DFT results

hafnium diselenide (P63/mmc, hexagonal) by LDA+SOC (remark: doubtful) => near-Fermi-level density of states (DOS, window half-width ≈ 0.2 eV) 0.203 states/eV per atom
ordered ZnS0.25Se0.5Te0.25 (Pm, monoclinic) by PET-MAD-S 1.6 (machine-learned potential) => bulk modulus 59 GPa
W2Ta3 (Fmmm), on the lattice of W2Mo3 by PET-OMAD-S (machine-learned potential) (remark: without LO-TO splitting) => maximum zone-center phonon frequency (no LO-TO splitting) 219 cm^-1
L12 FePt3 by DFT (r2SCAN) (remark: not the ground state) => lowest q = 0 optical phonon frequency ν_opt (minus sign if imaginary) 106.2 cm^-1
monoclinic cesium bisulfate by DFT-PBE (remark: doubtful: it includes the strain energy of another functional's geometry) => formation energy from the elements -1.53 eV atom⁻¹ [observed: formation enthalpy -1145 kJ/mol (298 K)]
Hf3ZrO8 (Amm2), +1.5% biaxial strain in the (001) plane by HSE06@PBE => calculated lowest direct band-gap energy E_dir 6.220 eV
Sr3HfSnO7 (I4mm), +2.25% biaxial strain in the (001) plane by DFT-PBEsol => directionally averaged hole effective mass (harmonic mean) 1.354 m0, strain energy per atom 11.91 meV/atom, average in-plane normal stress (+ tensile, − compressive) 5.858 GPa
Zn3P2O8 (C2/c, monoclinic), uniaxial strain ε = +2.4% along [010] by DFT-PBE => calculated VBM–CBM gap 3.41 eV
RhPtO4 (Cmmm, orthorhombic), uniaxial strain ε = +1.5% along [010] by DFT (LDA) (remark: doubtful: the average over energy may be far from the value at the Fermi level itself, and can even change the other way) => near-Fermi-level density of states (DOS, window half-width ≈ 0.2 eV) 0.666 states/eV per atom
GaInO3 (R3c, rhombohedral) by DFT-PBE => calculated lowest direct band-gap energy E_dir 1.740 eV [observed: GaInO3 (β-Ga2O3 type, C2/m): band gap 3.3 eV (approximate)]
Ni9GaAl2 (P4/mmm, tetragonal), [100] axis strained by +3%, remaining dimensions unchanged by SevenNet-l3i5 (machine-learned potential) => strain energy per atom 7.470 meV/atom, uniaxial normal stress (compression negative) 6.869 GPa
B20 MnSi (P213), +0.5% biaxial strain in the (001) plane by DFT-PBEsol => near-Fermi-level density of states (DOS, window half-width ≈ 0.2 eV) 0.668 states/eV per atom, spin polarisation of the electronic states near the Fermi level -40.65 %, maximum spin magnetic moment on a single atom 0.938 μB, strain energy per atom 0.730 meV/atom, average in-plane normal stress (+ tensile, − compressive) 2.230 GPa [observed: unstrained MnSi (cubic B20, P213): ordered moment 0.4 μB (for Mn, 0 K)]
ordered In0.5Ga0.5S0.25Se0.75 (P3m1, trigonal), -1% (0001) biaxial strain by r²SCAN+D3(BJ) => mean atomic volume 25.8 Å^3/atom
CdZnSe2 (R3m), +2% biaxial strain in the (0001) plane by PET-OMAD-S+D3(BJ) (machine-learned potential) => mean atomic volume 25.0 Å^3/atom
cubic perovskite potassium nickel trifluoride, uniaxial strain ε = -2.4% along [110] by PBE+U => maximum spin magnetic moment on a single atom 1.818 μB [observed: unstrained KNiF3 (cubic, Pm-3m): ordered moment 2.2 μB (for Ni, 4.2 K)]
NbSSe (P-3m1) by PBE+D3(BJ) => calculated density 5.665 g/cm3, mean nearest-neighbour distance 2.504 Å, lattice constant a 3.366 Å, length of lattice vector c 12.19 Å, mean distance d_avg of the 6 nearest atoms from the Nb site 2.529 Å
WSSe (Cm), +3% uniaxial strain along [010] by PBE+D3(BJ) => mean atomic volume 19.0 Å^3/atom
ordered InSe0.5S0.5 (R3m, rhombohedral) by PBE+D3(BJ) => calculated lowest direct band-gap energy E_dir 0.568 eV
Cs2Te3 (Cmc21, orthorhombic), shear strain of +2.25% between the [100] and [010] directions by PBE+D3(BJ) => calculated lowest direct band-gap energy E_dir 0.693 eV
Na2BiSbO6 (R3, rhombohedral), +0.5% (0001) biaxial strain by PET-OMat-S (machine-learned potential) => mean atomic volume 14.5 Å^3/atom
MnPdGa (P-62m, hexagonal) by DFT-PBE => formation energy from the elements -0.30 eV atom⁻¹
YAl4N5 (I4/m, tetragonal) by DFT (LDA) (remark: doubtful: it includes the strain energy of another functional's geometry) => formation energy from the elements -1.52 eV atom⁻¹
LaYAl2O6 (R32), +1.2% biaxial strain in the (0001) plane by DFT-PBEsol => lattice constant a 5.373 Å, length of lattice vector c 12.78 Å, calculated density 5.891 g/cm3, mean nearest-neighbour distance 1.997 Å, smallest first-neighbour distance of lanthanum 2.403 Å, largest La–ligand distance in the first coordination shell 2.403 Å
ZrWSi2 (Pmmm, orthorhombic) by DFT-PBEsol => formation energy from the elements -0.22 eV atom⁻¹